Simulation summary

As measured, MgSiP2 (I-42d) has a band gap of 2.2 eV. Calculations on MgSiP2 (space group Pna21, orthorhombic) with HSE06@PBE yield a calculated E_g of 2.56 eV. Calculations on MoTi5N6 (space group C2/m, monoclinic) (-2.4% axial strain in the [001] direction) with r²SCAN yield a calculated E_g of 0.00 eV. When unstrained BN (hexagonal, P63/mmc) is measured, the band gap is 6.4 eV (approximate). With LDA, we obtain for hexagonal BN (+0.75% (0001) biaxial strain) a calculated E_g of 3.34 eV. Calculations on Sr2Sn2O5Te (space group I422) (at 2 GPa) with LAK yield a calculated E_g of 0.00 eV. With r2SCAN+D4, we obtain for cubic CdRbF3 a calculated E_g of 3.96 eV. In experiments on unstrained AgBr (Fm-3m), the band gap is 2.68 eV. With PBE, we obtain for AgBr (space group F-43m, cubic) ((001)-plane biaxial strain: +1.5%, cell clamped out of plane) a calculated E_g of 1.15 eV. Calculations on PtIrNiAl (space group R3m) with LDA yield a calculated E_g of 0.00 eV. With PBEsol, we obtain for Al3Ru3Ti2 (space group P-4m2, tetragonal) (+1.6% (100) biaxial strain) a calculated E_g of 0.00 eV. With PBEsol, we obtain for SrPbTiSnO6 (space group Pmmm) (on the lattice of BaSrTiSnO6) a calculated E_g of 2.60 eV. With LDA, we obtain for Ti3HfO8 (space group C2/m, monoclinic) a calculated E_g of 1.85 eV. With LDA, we obtain for TiZrSi4 (space group F222, orthorhombic) (+2.4% (001) biaxial strain) a calculated E_g of 0.00 eV. When (In0.25Ga0.75)2O3 (alloy) is measured, the band gap is 4.55 eV (film). Calculations on Ga3InO6 (space group Cm, monoclinic) (-1% (010) biaxial strain) with PBE yield a calculated E_g of 1.75 eV. Calculations on In3GaSe3S (space group P3m1) (at 4 GPa) with rVV10 yield a calculated E_g of 0.31 eV. With PBE, we obtain for Co4Ge7Si (space group C2, monoclinic) a calculated E_g of 0.00 eV. With r2SCAN+rVV10, we obtain for a sheet of ZrSn3S8 a calculated E_g of 1.06 eV. With PBE+D3(BJ), we obtain for Sn2LaKO6 (space group P4/mmm, tetragonal) a calculated E_g of 1.17 eV.